Simulation summary

TASK gives Sc3ZnAl3Ge2 [P-62m, no. 189] a density of states within about 0.2 eV of the Fermi level of 0.385 states/eV per atom.
MS0 gives BeHg3Te4 [I-42m, no. 121] a formation energy of -0.29 eV/atom.
r2SCAN+D3(BJ) predicts that vanadium(IV) oxide [P63mc, no. 186] has a volume of 10.7 Å³/atom. In the lab, VO2 (P21/c) shows a volume of 9.79 Å³/atom (diffraction).
r²SCAN predicts that CaMg3Se4 [Cm, no. 8] (-2.4% uniaxial deformation along [010]) has a lattice constant a of 15.89 Å, a lattice constant b of 4.222 Å, a lattice constant c of 7.633 Å, a density of 3.161 g/cm³, a mean distance to the nearest neighbour of 2.593 Å and a shortest distance from Mg to its first shell of neighbours of 2.539 Å.
rVV10 gives Br2ICl [C2/m] (+1.5% biaxial strain in the (001) plane) (remark: doubtful: it relaxed to a cell whose proportions differ from the given one's by over 8%) a calculated smallest direct gap of 0.951 eV.
r²SCAN gives TaTiSi2C4 [P3m1, no. 156] (remark: without LO-TO splitting) a highest zone-center phonon of 839 cm-1.
r²SCAN gives In6AlAs7 [I-4m2, no. 119] a lowest optical phonon at the zone centre (negative if imaginary) of 36.95 cm⁻¹, a mean lattice thermal conductivity at 300 K of 16.14 W/(m K), a lattice thermal conductivity across the c axis at 300 K of 18.57 W/(m K) and a mean lattice thermal conductivity at 300 K with a single isotope of each element of 16.16 W/(m K).
LAK predicts that half-Heusler ZrPdSn has a volume of 22.5 Å³/atom. Measurements on ZrPdSn (F-43m) find a volume of 21.05 Å³/atom (diffraction).
PET-MAD-S 1.6 (machine-learned potential) gives Hg3SSe2 [P31m, no. 157] a lowest optical phonon at the zone centre (negative if imaginary) of 21.81 cm⁻¹.
HSE06 gives TaCu2 [P6/mmm, no. 191] a lowest optical phonon at the zone centre (negative if imaginary) of 99.26 cm⁻¹.
HSE03 gives LaAuGa2 [R-3m] a density of states within about 0.2 eV of the Fermi level of 0.410 states/eV per atom and a mean Fermi velocity of 6.489 10⁵ m/s.
rVV10 predicts that SnSbTe3 [P21/m] (on the lattice of GeSbTe3) (remark: without LO-TO splitting) has a highest zone-center phonon of 162 cm-1.